DFT results

LAK predicts that a (110)-oriented surface of zinc-blende AlSb (6.5 Å thick) has a surface energy γ of 0.70 J m⁻².
PBE+D3(BJ) gives neutral Vac$_\text{Te}$ (next to 3 Bi and 3 Sb) in BiSbTe$_3$ (space group R3m) (supercell size: 35 atoms) an average nearest-neighbor outward relaxation at the defect site of -0.145 angstrom and a maximum host-atom displacement of 0.231 angstrom.
HSE06 predicts that a sheet of ZnBi$_2$Te$_4$ (space group R$\bar{3}$m) (1-layer-thick film) has a calculated smallest valence-to-conduction band gap at the same k-point of 1.602 eV.
PBEsol predicts that a (100)-oriented surface of BaFe$_2$PAs (space group I4mm) (7.7 Å thick) (remark: doubtful) has an electronic density of states near the Fermi level (within about 0.2 eV) of 1.504 states/eV per atom.
PBE+D3+SOC gives a sheet of Sn$_2$Ge$_2$Se$_5$S$_3$ (remark: doubtful) an electron affinity χ of 5.53 eV.
In the lab, InSe (layered, R3m) shows an electron affinity of 4.45 eV (few layers). LDA predicts that a sheet of 3R-InSe (number of layers: 3) has an electron affinity χ of 5.11 eV.
r2SCAN predicts that a (110) film of AgPb (about 13 Å thick) has an electronic density of states near the Fermi level (within about 0.2 eV) of 0.372 states/eV per atom.
PBEsol predicts that MgGeO$_3$ (space group C2/m) has an electron effective mass of 0.31 m_0.